First-principles data

LDA gives neutral Li_i in Li3OBr antiperovskite (relative to the pure elements, supercell of 40 atoms) (remark: doubtful: it includes the strain energy of another functional's geometry) an E_form of 2.9 eV.
PBE+D4 gives the (11-20) surface of Ga2PSb (R3m) (6.2 Å film) an electron affinity (EA) of 4.7 eV.
MACE-MPA-0 (machine-learned potential) predicts that monoclinic GaIn5SbPAs4 (No. 6) has a shear modulus (VRH average) of 21.11 GPa, a Young's modulus E in the Hill approximation of 55.54 GPa, a highest Γ-point phonon frequency of the simulation cell of 296.5 cm^-1, a mixing enthalpy with respect to Pm In5GaP2As4 and Pm In5GaSb2As4 of 16.20 meV per atom, a VRH Poisson's ratio of 0.316 and an empirical-model Hv of 3.187 GPa.
PET-OMat-S (machine-learned potential) predicts that the (0001) surface of Ni2In3 (P-3m1) (10.7 Å film) has an E_surf of 0.9 J/m2.
HSE06@PBE predicts that a rhombohedral Rb2O(10-11) slab (No. 166) (7.3 Å thick layer) has an IP of 3.0 eV.
PBE predicts that orthorhombic K4Sb3 (No. 63) has a lattice constant a of 5.446 Å, a unit-cell parameter b of 12.51 Å, a lattice parameter c of 17.06 Å, a mass density of 2.983 g/cm³, a mean nearest-neighbour (NN) spacing of 3.303 Å and an average nearest-neighbor distance for antimony atoms of 2.829 Å.
PET-OMat-S (machine-learned potential) gives hexagonal Hf3P2S3 (No. 189) a formation energy from the elements of -1.1 eV/atom.
LDA predicts that orthorhombic TiSiO4 (No. 65) (remark: doubtful) has a min. optical phonon freq. at Γ (imag. as negative) of 115.1 cm^-1 and a ⟨ε∞⟩ of 5.728.
PBE gives monoclinic TaLuO4 (No. 7) a cell volume per atom of 12 Å^3/atom. In experiments on TaLuO4 (P2/c), the volume is 11.92 Å³/atom (diffraction).
optB88-vdW predicts that O_N (site 1 of 2) in orthorhombic Zr2HfN3 (No. 71) (doped with 6.67% oxygen) has a D(E) averaged from about 0.4 eV below to about 0.4 eV above EF of 0.335 states/eV per atom.
rev-vdW-DF2 gives an isolated sheet of monoclinic Ge2SeTe (No. 11) (layer number N = 1) an electron affinity (EA) of 3.9 eV.
rigid-ion Morse (force field) predicts that Si3GeO8 (C2) has a highest Γ-point phonon frequency of the simulation cell of 1082 cm^-1.
PBE predicts that monoclinic GeSiO4 (No. 14) has an average bond length from Si to its 6 closest atoms of 1.812 Å.
LDA gives an isolated sheet of triclinic NbS2Br2 (No. 2) (2-layer-thick film) an electron affinity (EA) of 4.2 eV.
MACE-MPA-0 (machine-learned potential) gives trigonal Nb2C (No. 164) a cell volume per atom of 14 Å^3/atom.
r²SCAN+D3(BJ) predicts that orthorhombic GaAlPAs (No. 24) (remark: doubtful: it includes the strain energy of another functional's geometry) has a mixing enthalpy with respect to P-4m2 Al2PAs and P-4m2 Ga2PAs of 3.103 meV per atom.
revTPSS predicts that orthorhombic SnPbCl4 (No. 31) has a calculated band gap of 3.3 eV.
PBE gives a neutral Fe interstitial in Zr2Fe (I4/mcm) (24-atom cell) a D(E) averaged from about 0.4 eV below to about 0.4 eV above EF of 1.019 states/eV per atom.
PBEsol predicts that W substituting for Hf in B2 HfCo (Pm-3m) (1 in 16) (remark: not the ground state; doubtful) has a total spin magnetic moment of the cell of 10.24 μ_B.
PET-OMat-S+D3(BJ) (machine-learned potential) predicts that Sb_Ge (site 3 of 5) in monoclinic SiGe5N8 (No. 6) (site fraction 1/10) has an energy of substitution of 3.1 eV.
rev-vdW-DF2 gives an orthorhombic Nb2TaC3(010) slab (No. 71) (6.7 Å thick layer) a D(E) averaged from about 0.2 eV below to about 0.2 eV above EF of 0.410 states/eV per atom.
LDA predicts that neutral Vac_O in rutile GeO2 (germanium-rich, 24 atoms/cell) (remark: doubtful: it includes the strain energy of another functional's geometry) has an E_form of 2.2 eV.
LDA predicts that neutral Te_Zr in tetragonal SnZrTe (No. 129) (24 atoms/cell) has a D(E) averaged from about 0.4 eV below to about 0.4 eV above EF of 0.321 states/eV per atom.
CHGNet 0.3.0 (machine-learned potential) predicts that anatase-type ZrO2 (No. 141) has a cell volume per atom of 15 Å^3/atom. Measurements on ZrO2 (P21/c) find a volume of 11.74 Å³/atom (diffraction).